First-principles data

| Crystal | Symmetry | Case | lab value | Functional | Remark | Calculated smallest direct gap [eV] |
|---|---|---|---|---|---|---|
| post-perovskite magnesium metagermanate | - | biaxially strained by -0.5% in the (100) plane | unstrained MgGeO3 (Pbca): optical gap = 5.68 eV (polycrystal, 295 K, diffuse reflectance) | LDA | - | 2.912 |
| strontium gallate | P21 | - | - | HSE06 | - | 4.811 |
| cadmium dichloride | I-42d | - | CdCl2 (R-3m): band gap = 6.4 eV (single crystal, near-normal-incidence reflectance) | WC | - | 3.134 |
| Al3NPAs | Imm2 | -3% biaxial strain in the (001) plane | - | HSE06 | - | 0.743 |
| MgHfN2 (magnesium hafnium nitride) | I41/amd | - | - | HSE06 | - | 1.795 |
| TiSi3C4 | R3m | - | - | RS-DDH | - | 2.266 |
| ordered Mg0.5Zn0.5Te | P-4m2 | uniaxial strain ε = -2.4% along [001] | - | DD-r²SCANH | - | 2.751 |
| CsKAuP | P21/m | at 1 GPa | - | PBEsol+D3(BJ) | - | 0.806 |
| In2GaAl3Sb6 | P3m1 | - | - | HSE06 | - | 0.598 |
| KNa2YCl6 (potassium sodium yttrium chloride) | R3 | - | - | r²SCAN | - | 5.916 |
| Ga3P2As | P3m1 | (0001)-plane biaxial strain: -2.25%, cell clamped out of plane | - | PBEsol+D3 | - | 1.505 |
| barium nickel trioxide | P63mc | +2.4% axial strain along [1-100] at fixed cross-section | - | HSE06 | doubtful: the cells may differ in a second way, such as a distortion that only some of them made, so their differences needn't come from the stated change | 3.164 |
| wurtzite ZnTe | P63mc | +2.25% shear strain between [0001] and [1-100] | ZnTe (P63mc): band gap = 2.3 eV (nanostructure, micro-photoluminescence of single nanowires at room temperature) | LDA | - | 1.015 |
| scheelite-type scandium orthovanadate | - | biaxially strained by -2% in the (110) plane | unstrained ScVO4 (I41/amd): optical gap = 3.49 eV (77 K, lowest band of the luminescence excitation spectrum) | optB88-vdW | - | 2.149 |
| BeZn2SSe2 | Imm2 | - | - | PBE0 | - | 3.867 |
| HfAuGa intermetallic | F-43m | - | - | evGW@r²SCAN | - | 1.455 |
| strontium silicofluoride | Fm-3m | - | - | DD-PBE0 | - | 13.81 |
| Na3Ag2AuF6 (sodium silver gold fluoride) | C2/m | biaxially strained by +1.6% in the (001) plane | - | MS-PBEl | - | 2.330 |
| zinc fluorotitanate | Fm-3m | (001)-plane biaxial strain: +3%, cell clamped out of plane | - | HSE06 | - | 6.695 |
| KLaTi2O6 (potassium lanthanum titanium oxide) | Imm2 | using the KLaSn2O6 cell parameters | - | PBEsol | - | 2.370 |
| AcHgO6I | P312 | biaxially strained by +3% in the (10-10) plane | - | r²SCAN | - | 1.982 |
| barium zinc oxide | P3121 | uniaxial strain ε = -2.4% along [0001] | - | DD-r²SCANH | - | 5.137 |
| Na2BaSiTe4 | I-42m | using the Na2BaSiSe4 cell parameters | - | HISS | - | 1.686 |
| ordered Sc0.25Ga0.5Al0.25N | Cmmm | - | - | mBEEF | - | 0.856 |